Computed values

MACE-MPA-0 (machine-learned potential) predicts that orthorhombic perovskite BaTiO3 (at 2.5 GPa) has a volume per atom of 13.2 Å^3/atom. As measured, BaTiO3 (Amm2) at ambient pressure has a volume of 12.85 Å³/atom (diffraction).

revPBE predicts that Al5 In1 P6 (Cm, #8) (-2% uniaxial strain along [010]) has a calculated minimum direct band gap of 1.990 eV.

DFT (PBE) predicts that Al1 La1 O6 Sn1 Ti1 (F-43m, #216) (remark: doubtful) has a hole conductivity effective mass (directional harmonic mean) of 0.859 m0.

PBEsol0 gives Ga3PAsSb (Imm2) a calculated minimum direct band gap of 1.736 eV.

MACE-MPA-0 (machine-learned potential) gives Cd3 Mg1 O7 Zn3 (Cm, #8) a wavenumber of the lowest-lying optical phonon at the Brillouin zone centre (negative if imaginary) of 50.39 cm⁻¹.

DFT-LDA gives Mn1 Ni1 (P4/mmm, #123) (remark: doubtful: the run may have ended in a false, metastable or unconverged electronic or spin state) a ΔH_f of -0.01 eV atom⁻¹.

DFT (PBE) gives In3GaO6 (R3) (-2.4% uniaxial strain along [0001]) an average lateral strain of 0.587 %.

PET-MAD-S 1.6 (machine-learned potential) predicts that Al1 O3 Y1 (R-3c, #167) (+2% biaxial strain in the (0001) plane, other dimensions held) has a strain energy of 13.31 meV per atom and an average in-plane stress (σ_xx + σ_yy)/2 (tensile > 0) of 10.07 GPa.